Simulation summary

When ScInNa2O4 (P-3m1) is calculated with MACE-MPA-0 (machine-learned potential), the volume is 15 Å3/atom.
We ran PBEsol on ordered AlP0.25As0.5Sb0.25 (Pmm2) and found that its volume is 24 Å3/atom.
When ordered W0.25Mo0.75N (P63mc) ((0001) in-plane biaxial strain of -2%) is calculated with PBEsol, the volume is 10 Å3/atom.
When LaReSbBi (I4/mmm) is calculated with PBEsol, the volume is 25 Å3/atom.
When TaTi2 (P3m1) is calculated with LDA, the volume is 16 Å3/atom.
We ran PET-MAD-S 1.6 (machine-learned potential) on ordered Ga0.6Al0.4P (R3m) and found that its volume is 20 Å3/atom.
When GeSn2N4 (P21/m) ((001) in-plane biaxial strain of +3%) is calculated with PBE, the volume is 16 Å3/atom.
We ran PET-OMAD-S (machine-learned potential) on WVN2 (Imm2) and found that its volume is 9 Å3/atom.
We ran r2SCAN on ordered Sn0.75Si0.25O2 (R-3) and found that its volume is 10 Å3/atom.
When GeHfO3 (Amm2) is calculated with PBEsol, the volume is 14 Å3/atom.
When ordered W0.25Mo0.75S1.25Se0.75 (Cm) ((100) in-plane biaxial strain of +0.75%) is calculated with PET-MAD-S 1.6+D3(BJ) (machine-learned potential), the volume is 19 Å3/atom.
We ran revPBE+D3(BJ) on Na2O (Pn-3m) and found that its volume is 21 Å3/atom. In experiments on Na2O (Fm-3m), the volume is 14.25 Å³/atom (diffraction).